Computed values

DFT (PBEsol) run on HfCo2PtSi4 (Pm, #6) finished: mean density of states in a window of roughly ±0.2 eV centred on E_F = 0.443 states/eV per atom
rigid-ion Morse (force field) run on ZrTiO4 (Pmma), +1.5% uniaxial strain along [010] finished: volume = 13.1 Å^3/atom
DFT (PBEsol) run on Na2O (Fm-3m, #225), +0.8% biaxial strain parallel to (110) finished: low-frequency dielectric constant = 7.5; vs lab value: unstrained Na2O (Fm-3m): static permittivity = 15 (at 450 MHz)
PET-OMat-S (machine-learned potential) run on ordered HgS0.5Se0.5 (Pmc2_1, #26) finished: volume = 28.9 Å^3/atom
DFT (PBE) run on TiO2 (P6_222, #180), +1% biaxial strain parallel to (10-10) finished: lowest zone-center optical phonon frequency (negative if imaginary) = 38.87 cm⁻¹, mean high-frequency relative permittivity = 3.664, directionally averaged long-wavelength refractive index = 1.914; vs lab value: unstrained TiO2 (P42/mnm): electronic permittivity = 6.34 (average over crystal directions); unstrained TiO2 (phase not stated): refractive index = 2.71 (polymorph)
DFT (PBEsol) run on NbW4C5 (P-6m2) finished: mean density of states in a window of roughly ±0.2 eV centred on E_F = 0.263 states/eV per atom
r2SCAN meta-GGA run on AlInO3 (R-3c, #167) finished: volume = 9.9 Å^3/atom
MACE-MPA-0 (machine-learned potential) run on Cd2InAl3O8 (Cm) finished: lowest zone-center optical phonon frequency (negative if imaginary) = 74.08 cm⁻¹
r2SCAN meta-GGA run on Bi2Se (P-3m1, #164), +1% biaxial strain parallel to (10-10) finished: c-axis length = 24.69 angstrom, ρ = 8.587 g/cm3, mean NN distance = 3.010 angstrom, minimum first-shell distance around Se = 2.937 angstrom, first-shell Se bond distance (max.) = 3.372 angstrom, strain component in the direction normal to (10-10) = -0.893 %
PBE+D3(BJ) run on Bi2Sb2SeTe5 (Cm, #8), under uniaxial strain of +3% in the [010] direction finished: energy relative to the unstrained structure = 4.298 meV per atom, tension-positive uniaxial stress = 1.426 GPa
PBE+U run on ordered Cd0.5Zn0.5Cl2, sheet finished: E_vac − E_CBM = 3.49 eV
DFT (PBEsol) run on Hg3PAs (P-6m2, #187) finished: ρ = 9.186 g/cm3, mean NN distance = 2.596 angstrom, a = 4.281 angstrom, c-axis length = 8.059 angstrom, average distance from the Hg site to its first coordination shell = 2.733 angstrom
DFT (PBEsol) run on Ti2NbVN4 (C2/m, #12), +1.6% equibiaxial strain in (100), other strain components zero finished: mean density of states in a window of roughly ±0.2 eV centred on E_F = 0.492 states/eV per atom, energy relative to the unstrained structure = 10.06 meV per atom, average of the two in-plane principal stresses (tension taken as positive) = 10.46 GPa
r2SCAN+D3(BJ) run on Mo3ReS8 (P-6m2, #187), -3.6% biaxial strain parallel to (0001) finished: volume = 16.9 Å^3/atom
PET-OMAD-S (machine-learned potential) run on PtAlPb (Imma, #74) finished: enthalpy of formation = -0.32 eV atom⁻¹
DFT (PBE) run on Na2YAuCl6 (Fm-3m, #225) finished: electron band mass = 0.39 m_e
DFT (PBEsol) run on Hf6C5 (C2/m, #12), +2.4% biaxial strain parallel to (001) finished: a = 5.795 angstrom, unit-cell parameter b = 10.02 angstrom, c-axis length = 5.616 angstrom, ρ = 12.28 g/cm3, mean NN distance = 2.251 angstrom, minimum first-shell distance around Hf = 2.226 angstrom
vdW-DF-cx run on TiSiO4 (Cmmm, #65), +1.5% biaxial strain parallel to (001) finished: energy relative to the unstrained structure = 5.582 meV per atom, average of the two in-plane principal stresses (tension taken as positive) = 6.265 GPa
DFT (PBE) run on TiPdSi2 (Pmn21), +3% uniaxial strain along [100] finished: a = 4.034 angstrom, unit-cell parameter b = 5.748 angstrom, c-axis length = 5.060 angstrom, ρ = 5.958 g/cm3, mean NN distance = 2.558 angstrom, minimum first-shell distance around Ti = 2.599 angstrom
HSEsol run on ordered CdS0.6Se0.4 (R3m, #160), +3% biaxial strain parallel to (0001) finished: theoretical smallest direct gap = 1.551 eV
GW (G₀W₀@LDA) run on wurtzite CdS finished: theoretical smallest direct gap = 2.031 eV; vs lab value: band gap = 2.42 eV (hexagonal)
r2SCAN meta-GGA run on CdSb2SnS6, sheet finished: theoretical smallest direct gap = 1.431 eV
DFT (PBEsol) run on ZnTe, +0.8% biaxial strain parallel to (001) finished: energy relative to the unstrained structure = 0.639 meV per atom, average of the two in-plane principal stresses (tension taken as positive) = 0.519 GPa
MACE-MPA-0 (machine-learned potential) run on SrBaZr2O6 (I-42m) finished: volume = 14.9 Å^3/atom
DFT-LDA run on MnVS4 (P-6m2) finished: theoretical band-gap energy = 0.00 eV
optB86b-vdW run on ReCrS4 (P-6m2, #187) finished: mean density of states in a window of roughly ±0.2 eV centred on E_F = 0.663 states/eV per atom
r2SCAN meta-GGA run on half-Heusler TaFeSb finished: single-crystal elastic constant C44 = 82.77 GPa, Poisson's ratio (Hill) = 0.278, polycrystalline P-wave velocity = 5.265 km s⁻¹, isotropic aggregate V_S = 2.919 km s⁻¹, Debye temperature from elastic wave velocities = 374.4 K
GFN1-xTB (tight binding) run on Ga4P2AsSb (Pmm2, #25), +2% biaxial strain parallel to (100) finished: energy relative to the unstrained structure = 7.550 meV per atom, average of the two in-plane principal stresses (tension taken as positive) = 2.434 GPa
DFT-LDA run on Hg2TeS (R-3m) finished: volume = 23.0 Å^3/atom
rev-vdW-DF2 run on TaWSe4 (P-6m2) finished: a = 3.372 angstrom, c-axis length = 12.97 angstrom, ρ = 8.851 g/cm3, mean NN distance = 2.568 angstrom; vs lab value: W0.50Ta0.50Se2 (alloy, CdCl2 type, R-3m): density = 8.999 g/cm³ (powder, X-ray density)
PET-OMat-S (machine-learned potential) run on NaSb (P6_3/mmc, #194) finished: volume = 37.4 Å^3/atom; vs lab value: NaSb (P21/c): volume = 29.80 Å³/atom (diffraction)
r2SCAN meta-GGA run on NaS (F-43m, #216) (remark: doubtful: it includes the strain energy of another functional's geometry) finished: enthalpy of formation = -0.17 eV atom⁻¹; vs lab value: Na2S2 (P-62m): formation enthalpy = -397 kJ/mol (298 K)